DFT (r2SCAN) gives a dilute Hf solute in HfTa11Si24 (space group C2) a heat of solution of the dopant of -1.43 eV, a heat of solution of the dopant at saturation of 0.29 eV, a change of volume by one atom of the dopant of 4.0 Å³ and a binding energy of the dopant with a vacancy of -0.01 eV.
DFT (r2SCAN) gives the (110) surface of YNiGe2 (space group Cmcm) (slab: large) an adsorption energy of S by r2SCAN of -2.20 eV.
Experiment gives the (100) surface of Ga2O3 (C2/m) an electron affinity of 4 eV (single crystal, (100) face, photoemission spectroscopy). r2SCAN+rVV10 gives the (100) surface of beta-Ga2O3 (space group C2/m) a semilocal electron affinity of 4.27 eV and a semilocal ionisation energy of 7.32 eV.
DFT (r2SCAN) predicts that PbCu2CdSeS3 (space group Cm) has a density of 5.65 g/cm³, an energy above competing phases of 104 meV/atom, a cohesive energy of 3.29 eV/atom and a states at Fermi level of 0.19 per eV per atom.
DFT (PBEsol) gives PbCuF4 (space group I4/mcm, tetragonal) a mean surface energy of the equilibrium shape of 0.35 J/m², a share of the equilibrium shape on its main form of face of 37 %, a flatness of the equilibrium shape of 1, an elongation of the equilibrium shape of 1.02, a sphericity of the equilibrium shape of 0.95 and a formation energy of a 5 nm particle of -1.877 eV per atom.
the study of doping limits (r2SCAN+rVV10, against HSE06's band edges) predicts that montroydite (mercury(II) oxide) has a n-type doping limit below the conduction-band bottom of -0.45 eV, a p-type doping limit above the valence-band top of 0.40 eV and a lower doping limit of -0.45 eV.
vdW-DF-cx predicts that Ba3Bi2Te2S4 (space group R-3m) has an energy of formation of -1.33 eV per atom.
r2SCAN+rVV10 gives Bi7HfSb24S48 (space group Cm, monoclinic) a bulk modulus of 32 GPa.
DFT (r2SCAN) gives Y15ScZr16O56 (space group R-3m, rhombohedral) a volume of 13.1 Å³ per atom.
DFT (r2SCAN) predicts that PrAg8Al4(001) surface (space group I4/mmm, tetragonal) has a surface energy of 1.20 J/m².
DFT (r2SCAN) gives SrPd2Zn3(10-10) surface (space group P6/mmm, hexagonal) a surface energy of 1.00 J/m².
DFT (r2SCAN) gives FeNiAs4 (space group P2/m, monoclinic) a bulk modulus of 127 GPa.